Simulation summary

PbSi3C4 (Pmm2) by PBEsol => S-wave velocity of the polycrystalline material 4.859 km s⁻¹, Debye temperature (elastic) 698.7 K
rhombohedral magnesium metastannate (MgSnO3) (R3m) by PW91 => theoretical smallest valence-to-conduction band gap at the same k-point 1.506 eV
hexagonal VMoN2 (P-6m2), -1.5% biaxial strain in the (0001) plane, other dimensions held by PET-OMAD-S (machine-learned potential) => strain energy 9.960 meV/atom, direction-averaged in-plane stress σip (positive for tension) -12.12 GPa
Pb3HfTi2O9 (Pmm2) by PBEsol (remark: doubtful) => reciprocal of the direction-averaged inverse hole effective mass 0.502 m₀
tetragonal InGaAl2N4 (P-42m) by LDA => reciprocal of the direction-averaged inverse hole effective mass 0.489 m₀
rock-salt lithium bromide, at 20 GPa by RPBE => volume 15.0 Å^3/atom [measured: LiBr (Fm-3m) at ambient pressure: volume = 20.81 Å³/atom (diffraction)]
rhombohedral InBSb2 (R3m) by rSCAN (remark: doubtful: it includes the strain energy of another functional's geometry) => E_f 0.37 eV per atom
wurtzite AlP (P63mc) by MACE-MPA-0 (machine-learned potential) => arithmetic mean of the Voigt and Reuss shear moduli 43.04 GPa, Young's modulus E in the Hill approximation 111.7 GPa, relative energy vs. the sphalerite-type polymorph 6.80 meV/atom, polycrystalline Poisson's ratio ν (Hill average) 0.297, Vickers hardness predicted by an empirical model 6.500 GPa, polycrystalline longitudinal elastic wave velocity vl 8.032 km s⁻¹ [measured: AlP (F-43m): microindentation hardness = 5.5 GPa]